Calculated properties

Task: estimate the LDA result for Sb4Si3O12 [I-43d].
Answer: average volume per atom 14 A^3/atom

As measured, CdCr2S4 (Fd-3m) has a volume of 19.05 Å³/atom (diffraction).
Task: estimate the PBE result for spinel cadmium chromium sulfide [#227].
Answer: average volume per atom 20 A^3/atom

Q: What does SevenNet-l3i5 (machine-learned potential) give for trigonal Sn4PbGe3 [#156]?
A: The average volume per atom is 32 A^3/atom.

Q: What does PBEsol give for monoclinic Ta2Nb2AsP3 [#8] ((010) biaxial strain, ε = +1.2%)?
A: The average volume per atom is 16 A^3/atom.

Q: What does PBE give for Fe2Al3Si [Fd-3m]?
A: The average volume per atom is 13 A^3/atom.

When NiAl (Pm-3m) at ambient pressure is measured, the volume is 11.96 Å³/atom (diffraction).
Task: estimate the PBE result for B2 NiAl [Pm-3m] (at 4 GPa).
Answer: average volume per atom 12 A^3/atom

Q: What does PET-OMat-S+D3(BJ) (machine-learned potential) give for trigonal GaIn2As3 [#156]?
A: The average volume per atom is 27 A^3/atom.

Q: What does PBE give for orthorhombic CoNi3Si4 [#26]?
A: The average volume per atom is 12 A^3/atom.

Task: estimate the SevenNet-0 (machine-learned potential) result for cubic MgPt4Sn [#216].
Answer: average volume per atom 18 A^3/atom

Experimentally, SiC (27-layer polytype, R3m) has a volume of 10.34 Å³/atom (diffraction).
Task: estimate the r2SCAN result for hexagonal silicon carbide [#194].
Answer: average volume per atom 8 A^3/atom

Task: estimate the PBE result for hexagonal TaSiC2 [#186].
Answer: average volume per atom 12 A^3/atom

In the lab, GeO2 (P42/mnm) at ambient pressure shows a volume of 9.23 Å³/atom (diffraction).
Task: estimate the PBEsol result for pyrite-type germanium dioxide (pressurized to 6 GPa).
Answer: average volume per atom 9 A^3/atom

Q: What does rSCAN give for trigonal MgCd3Zn2Te6 [#156]?
A: The average volume per atom is 33 A^3/atom.

Experimentally, unstrained Ti (P63/mmc) has a volume of 17.64 Å³/atom (diffraction).
Task: estimate the EAM (force field) result for alpha-Ti [P63/mmc] (+0.75% uniaxial strain along [0001]).
Answer: average volume per atom 18 A^3/atom

In the lab, unstrained GaAs (F-43m) shows a volume of 22.59 Å³/atom (diffraction).
Task: estimate the PBE result for 2H-gallium arsenide (uniaxial strain ε = +3.6% along [11-20]).
Answer: average volume per atom 24 A^3/atom

Task: estimate the MACE-MPA-0 (machine-learned potential) result for tetragonal Li2TaNbO6 [#83] (pressurized to 2 GPa).
Answer: average volume per atom 12 A^3/atom

Q: What does PBEsol give for rhombohedral Sc2Ga2AlN5 [#160]?
A: The average volume per atom is 10 A^3/atom.

Q: What does LDA give for CaLa2TiO6 [P21/c] (-0.75% uniaxial strain along [010])?
A: The average volume per atom is 13 A^3/atom.

Task: estimate the r2SCAN result for monoclinic NbTi5C2N2 [#5] ((001) biaxial strain, ε = -1%).
Answer: average volume per atom 12 A^3/atom

Q: What does PBEsol give for tetragonal Cs2CaCl4 [#139]?
A: The average volume per atom is 34 A^3/atom.

Task: estimate the PBE+D3(BJ) result for Nb4S5Se3 [P3m1] (+1% biaxial strain in the (0001) plane).
Answer: average volume per atom 20 A^3/atom

In the lab, PdCu3 (P4mm) shows a volume of 12.61 Å³/atom (diffraction).
Task: estimate the r2SCAN result for one-dimensional long-period superstructure PdCu3 [#123].
Answer: average volume per atom 12 A^3/atom

Task: estimate the PBE result for tetragonal GeBi2S2Te2 [#119].
Answer: average volume per atom 29 A^3/atom

As measured, unstrained BaTiO3 (P4mm) has a volume of 12.81 Å³/atom (298 K, diffraction).
Task: estimate the PET-OMAD-S (machine-learned potential) result for tetragonal perovskite barium titanate ((001) biaxial strain, ε = +0.5%).
Answer: average volume per atom 13 A^3/atom

Task: estimate the PBEsol result for tetragonal SnGe3 [#115].
Answer: average volume per atom 26 A^3/atom

Task: estimate the PBE result for trigonal GaTaCGe [#156] ((0001) biaxial strain, ε = -1%).
Answer: average volume per atom 17 A^3/atom

Q: What does PBEsol give for SnGe2SiO8 [Cmmm] (-1.5% uniaxial strain along [100])?
A: The average volume per atom is 10 A^3/atom.

Q: What does MACE-MPA-0 (machine-learned potential) give for tetragonal RbCuTaN2 [#115]?
A: The average volume per atom is 18 A^3/atom.

Q: What does r2SCAN give for tetragonal La2CoIn5Ga5 [#119] ((100) biaxial strain, ε = -1%)?
A: The average volume per atom is 23 A^3/atom.

Q: What does LAK give for trigonal diniobium carbide [#164] (pressurized to 12 GPa)?
A: The average volume per atom is 14 A^3/atom.

Task: estimate the MACE-MPA-0+D3(BJ) (machine-learned potential) result for zinc-blende aluminum phosphide [#216] (uniaxial strain ε = +3% along [001]).
Answer: average volume per atom 20 A^3/atom

Task: estimate the EAM (force field) result for trigonal Co2NiAg [#156] (uniaxial strain ε = -1% along [0001]).
Answer: average volume per atom 13 A^3/atom